Simulation summary

When Cu$_{3}$ScAl$_{4}$O$_{12}$ (copper scandium aluminum oxide) in Im$\bar{3}$ (compare: mixture) is calculated with DFT (LDA), the volume in the local-density approximation is 8.53 Å³/atom and the E$_{form}$ calculated within the LDA is -2.455 eV/atom.
We ran GW (G0W0@r²SCAN) on baddeleyite-type NbON in P21/c and found that its calculated band-gap energy is 2.48 eV. In experiments on NbON (P21/c), the band gap is 2.1 eV (film).